First-principles data

Crystal & Symmetry & System & Theory & Remark & Result & experiment \\
\hline
Y2HfN3(110) slab & I4/mmm & 9.5 Å film & r²SCAN & - & γ_surf 1.1 J m⁻² & - \\
VS2 & R3m & - & HSE06+D3(BJ) & - & volume 16 Å³/atom & - \\
LaGa3 & C2/m & - & PET-OMat-S (machine-learned potential) & without LO-TO splitting & highest Γ-point phonon frequency 224 1/cm & - \\
SnZrBr6(11-20) slab & R-3 & 13.6 Å film & r²SCAN & - & mean distance to the closest neighbouring atom 2.594 Å; z_max − z_min of the slab's atomic positions 14.33 Å; minimum atomic pair distance r_min 2.479 Å & - \\
CdSe & Fm-3m & Cr substituting for Cd, 1 in 27 & r2SCAN0 & - & net μ_spin per cell 3.999 μ_B; maximum local spin moment 3.362 μ_B & - \\
Ta4TiNb4 & Fmmm & - & MS-B86bl & doubtful: it includes the strain energy of another functional's geometry & formation energy referenced to the Fmmm phases of Ta5Nb4 and Ti5Nb4 8.541 meV/atom & - \\
Rb3K2AgSb2 & R-3m & - & MS-B86bl & - & average electron effective mass 0.21 mₑ & - \\
In5NAs4 & I-4 & indium-site mercury (Hg_{In}) (next to 4 As), 1 in 20 & GGA-PBEsol & doubtful: it includes the strain energy of another functional's geometry & substitution energy 0.8 eV & - \\
TaMoO4(110) slab & I4_1md & 4.9 Å film & r2SCAN+D3(BJ)-ATM & - & γ_surf 1.7 J m⁻² & - \\
β-Mn-type Mo3Al2C & - & molybdenum-site cobalt (Co_{Mo}), 1 in 12 & OFR2 & - & near-Fermi-level density of states (DOS, window half-width ≈ 0.4 eV) 0.630 states/eV per atom & - \\
La8Ge5As & I-4 & neutral La vacancy (site 2 of 2), 28-atom cell, from the pure elements & r2SCAN+SOC & doubtful: it includes the strain energy of another functional's geometry & defect formation energy 2.8 eV & - \\
Ir4Pd5 & I4/mmm & - & HSEsol & - & near-Fermi-level density of states (DOS, window half-width ≈ 0.4 eV) 0.931 states/eV per atom & - \\
Sc5CoNi4 & P4/mmm & (110) surface, 4.4 Å film & GGA-PBEsol & - & net magnetization 0.0 μ_B/atom & - \\
CuVO3(010) slab & Cm & 11.0 Å film & r²SCAN & - & CBM depth below vacuum 4.6 eV & - \\
TiWMoAl(110) slab & F-43m & 4.4 Å film & r²SCAN & - & mean distance to the closest neighbouring atom 2.538 Å; z_max − z_min of the slab's atomic positions 2.824 Å; minimum atomic pair distance r_min 2.483 Å & - \\
Cu2SiS3 & Cmc2_1 & silicon-site indium (In_{Si}), 1 in 6 & HSE & - & computed maximum gap around the Fermi energy 2.153 eV; computed energy gap between occupied and unoccupied states 0.000 eV & undoped Cu2SiS3 (Cc): band gap = 2.56 eV (powder) \\
Ni3CuAl2(100) slab & Cmmm & 6.9 Å film & HSE12s & doubtful: the k-mesh, or the interpolation on it, may be too coarse & work function φ 4.4 eV & - \\
ε-InSe & - & isolated sheet, 2 layers & r2SCAN+D3(BJ) & - & energy of cleavage 0.3 J m⁻² & - \\
KBa3Nb4O12 & P4/mmm & - & r2SCAN+SOC & - & near-Fermi-level density of states (DOS, window half-width ≈ 0.4 eV) 0.230 states/eV per atom & - \\
Ca2GeS4 & Fddd & - & r²SCAN & - & reciprocal of the direction-averaged inverse hole effective mass 0.886 mₑ & - \\
PdPtNi2Ge2 & P2_1/m & - & GGA-PBEsol & - & volume 13 Å³/atom & - \\
CsRb$_4$Br$_5$ & Immm, #71 & K-for-Rb substitution (site 2 of 2), site fraction 1/12 & LDA & - & substitution energy 0.1 eV & - \\
IrB & Cmcm & - & r²SCAN & - & near-Fermi-level density of states (DOS, window half-width ≈ 0.2 eV) 0.112 states/eV per atom & - \\
Ti4IrCo(101) slab & P4/mmm & 11.5 Å film & GGA-PBEsol & doubtful: the cell isn't fully relaxed & γ_surf 2.5 J m⁻² & - \\